compound & symmetry & case & theory & remark & result & measured \\
\hline
Ag$_3$Al$_5$ & Cmm2, no. 35 & - & PET-MAD-S 1.6 (machine-learned potential) & - & bulk modulus K 93 GPa & - \\
RaCd$_2$P$_2$ & P$\bar{3}$m1, no. 164 & - & WC & - & electron effective mass m* 0.05 m_0 & - \\
delafossite AgInO$_2$ & - & - & hybrid DFT (HSE06) & - & cell parameter a 3.296 Å; unit-cell parameter c 18.89 Å; crystallographic density D$_x$ 7.141 g/cm³; mean nearest-neighbour (NN) spacing 2.107 Å; distance from oxygen to the closest atom in its first coordination shell 2.083 Å; longest O bond length in the first coordination shell 2.181 Å & a = 3.276, c = 18.875 Å (3-layer polytype, powder X-ray diffraction) \\
Ni2GeO6 & C2/m & - & TM & - & electron effective mass m* 1.31 m_0 & - \\
TiMoRu2 & Cmcm & - & DFT (LDA) & - & near-Fermi-level density of states (DOS, window half-width ≈ 0.2 eV) 0.910 states/eV per atom & - \\
Lu3GeS2 & P-3m1 & - & DFT-PBEsol & - & room-temperature resistivity 34.3 μΩ-cm & - \\
wurtzite GaP & - & +3.6% biaxial strain in the (10-10) plane & PBEsol on HSE06 bands with spin–orbit coupling & - & spherically averaged electron mobility μ$_n$ (300 K) 253.7 cm²/(V s); electron mobility (strain-plane average, 300 K) 350.0 cm²/(V s); μ$_e$,⊥(300 K) along the strain-plane normal 60.98 cm²/(V s); orientation-averaged mobility of holes at 300 K 375.8 cm²/(V s); mean μ$_p$ within the strained plane at T = 300 K 170.1 cm²/(V s); component of the hole mobility tensor normal to the strained plane at 300 K 787.0 cm²/(V s) & unstrained GaP (F-43m): electron mobility = 0.019 m²/(V s), or 190 cm²/(V s) (293 K); unstrained GaP (sphalerite, F-43m): hole mobility = 150 cm²/(V s) (293 K) \\
AgTlS & P4/nmm & - & rev-vdW-DF2 & - & ΔE$_f$ -0.25 eV/atom & AgTlS (phase not stated): formation enthalpy = -73.3 kJ/mol (298 K, EMF) \\
SnHf$_4$O$_9$ & C2, no. 5 & - & DFT-PBEsol & without LO-TO splitting & top zone-centre optical mode 841 cm⁻¹ & - \\
Mg$_2$AsN$_3$ & Cmc2$_1$, no. 36 & - & PET-OMAD-S (machine-learned potential) & - & V/N 12.2 Å3/atom & - \\
Mg$_3$TaN$_3$ & Cmcm, no. 63 & - & DFT-PBEsol & - & V/N 13.0 Å3/atom & - \\
CaAl$_2$SnO$_6$ & R3, no. 146 & - & DFT (r2SCAN) & - & min. optical phonon freq. at Γ (imag. as negative) 184.3 cm⁻¹; relative permittivity ε$_r$ (electronic contribution, averaged over directions) 3.632; static refractive index n(0) averaged over directions 1.906; linear birefringence (e-ray index minus o-ray index) -0.066 & - \\